DFT results

- orthorhombic lanthanum orthotantalate: HSE06 mean atomic volume 13.7 Å³/atom [experiment: volume = 13.63 Å³/atom (diffraction)]